Task: estimate the r2SCAN meta-GGA result for orthorhombic Al1 La1 (No. 63).
Answer: unit cell dimension a 9.461 Å, lattice constant b 7.787 Å and lattice constant c 5.762 Å

Task: estimate the B3LYP result for monoclinic Hg3 S4 Tl2 (No. 15) (remark: it relaxed far from the starting structure).
Answer: unit cell dimension a 13.237 Å, lattice constant b 6.874 Å, lattice constant c 14.332 Å and unit cell parameter beta 107.61 degrees

Task: estimate the BEEF-vdW result for monoclinic As1 K3 Se11 Ta2 (No. 9).
Answer: unit cell dimension a 15.278 Å, lattice constant b 13.433 Å, lattice constant c 10.199 Å and unit cell parameter beta 99.70 degrees

Task: estimate the r2SCAN meta-GGA result for monoclinic Cl1 In1 S4 Sb2 (No. 12).
Answer: unit cell dimension a 20.286 Å, lattice constant b 3.861 Å, lattice constant c 11.786 Å and unit cell parameter beta 119.03 degrees
Experimentally, it has a = 19.877, b = 3.852, c = 11.484 Å (293 K, X-ray diffraction, on the paper's own axes).

Task: estimate the BEEF-vdW result for ScCu2 (I4/mmm).
Answer: unit cell dimension a 3.332 Å and lattice constant c 8.411 Å

Q: What does HSE06 hybrid DFT give for alpha-quartz-type gallium arsenate (No. 152)?
A: The unit cell dimension a is 5.088 Å and the lattice constant c is 11.495 Å.
In the lab, it shows a = 4.997, c = 11.386 Å (experimental value quoted from Cambon et al.).

Task: estimate the B3LYP result for chalcopyrite silver gallium telluride.
Answer: unit cell dimension a 6.504 Å and lattice constant c 12.371 Å
When it is measured, a = 6.301, c = 11.96 Å (chalcopyrite, 298 K).

Q: What does GGA-PBE give for L12 ThRh3?
A: The unit cell dimension a is 4.127 Å.
Measurements on it find a = 4.139 Å (Cu3Au type).

Task: estimate the vdW-DF2 result for monoclinic potassium disilicate (No. 9).
Answer: unit cell dimension a 16.595 Å, lattice constant b 11.433 Å, lattice constant c 10.086 Å and unit cell parameter beta 115.90 degrees

Task: estimate the r²SCAN0 result for GdC2 (I4/mmm).
Answer: unit cell dimension a 3.731 Å and lattice constant c 6.254 Å
When it is measured, a = 3.718, c = 6.275 Å (diffraction).

Task: estimate the BEEF-vdW result for wurtzite zinc oxide (No. 186).
Answer: unit cell dimension a 3.294 Å and lattice constant c 5.329 Å
As measured, it has a = 3.25, c = 5.206 Å (wurtzite, powder, biosynthesised at pH 12, crystallite size about 15 nm, X-ray diffraction).

Task: estimate the vdW-DF2 result for monoclinic nickel phosphorus trisulfide (No. 12).
Answer: unit cell dimension a 6.026 Å, lattice constant b 10.435 Å, lattice constant c 6.898 Å and unit cell parameter beta 106.78 degrees
When NiPS3 (C2/m) is measured, a = 5.816, b = 10.074, c = 6.621 Å (monoclinic layered, single crystal, 293 K, single-crystal XRD, on the paper's own axes).

Q: What does GGA-PBEsol give for paraelectric antimony sulfoiodide?
A: The unit cell dimension a is 8.468 Å, the lattice constant b is 4.037 Å and the lattice constant c is 10.176 Å.
Measurements on it find a = 8.49, b = 4.16, c = 10.1 Å (diffraction, on the paper's own axes).

Task: estimate the revTPSS result for orthorhombic Ba3 Ho2 P4 S16 (No. 60).
Answer: unit cell dimension a 19.185 Å, lattice constant b 10.326 Å and lattice constant c 12.652 Å
Measurements on Ba3 Ho2 P4 S16 (Pbcn) find a = 19.088, b = 10.248, c = 12.565 Å (293 K, diffraction, on the paper's own axes).

Task: estimate the r²SCAN+D4 result for tetragonal cerium tetraboride (No. 127).
Answer: unit cell dimension a 7.157 Å and lattice constant c 4.061 Å
In the lab, CeB4 (P4/mbm) shows a = 7.203, c = 4.101 Å (diffraction).

Task: estimate the r²SCANh result for orthorhombic aluminum tungstate.
Answer: unit cell dimension a 12.587 Å, lattice constant b 9.055 Å and lattice constant c 9.139 Å